D022 NbAl3 was studied in GGA-PBE, where its formation energy equals -0.43 eV/atom.
Within GGA-PBEsol, Ca2MgH4P2O10 (space group P-1) is found to have a theoretical Eg of 5.53 eV.
Within DFT-LDA, KIn2CP (space group P4mm) (under biaxial strain of -0.75% in the (110) plane) (remark: doubtful: it relaxed to a cell whose proportions differ from the given one's by over 8%) is found to have an atomic volume of 23.8 Å³/atom.
α-AgF2 (space group Pbca) was studied in DFT-LDA (remark: doubtful: it includes the strain energy of another functional's geometry), where its formation energy equals -1.21 eV/atom. In experiments on it, the formation enthalpy is -359.6 kJ/mol, or -1.242 eV/atom (298 K).
rock-salt BaSe (space group Fm-3m) (under biaxial strain of +1.5% in the (001) plane) was studied in PET-OMAD-S (machine-learned potential), where its atomic volume equals 36.2 Å³/atom. When unstrained BaSe (Fm-3m) is measured, the volume is 35.94 Å³/atom (diffraction).
Within GFN1-xTB (tight binding), rutile (TiO2) (under biaxial strain of -3% in the (001) plane) is found to have a me* of 1.03 m₀. Measurements on unstrained TiO2 (anatase, I41/amd) find an electron mass of 1 m_e (single crystal).
KScSn2O6 (space group Amm2) was studied in DFT-LDA, where its theoretical minimum vertical band gap equals 2.433 eV.
YMo4N5 (space group P4/mmm) (uniaxial [001] strain of +1.5%) was studied in PET-OMAD-S (machine-learned potential), where its atomic volume equals 17.7 Å³/atom.